Simulation summary

Crystal	Symmetry	Case	Theory	Remark	Result	experiment
Ta₂MoCrN₄	P6̄m2	Cr-site vanadium, 1/4 substitution	r²SCAN	-	D(E) averaged from about 0.4 eV below to about 0.4 eV above EF 0.389 states/eV per atom	-
Zr₃NbSi₄C₈	Pm	C-site B (site 1 of 8), 1/16 substitution	PBEsol	-	D(E) averaged from about 0.4 eV below to about 0.4 eV above EF 0.169 states/eV per atom	-
Tl₂O	R3̄m	-	LDA	-	average volume per atom 21.6 Å^3/atom	volume = 22.51 Å³/atom (diffraction)
Nb₃W (0001)	R3̄m	5.6 Å slab	r²SCAN+SOC	doubtful: it includes the strain energy of another functional's geometry	surface energy 2.84 J m-2	-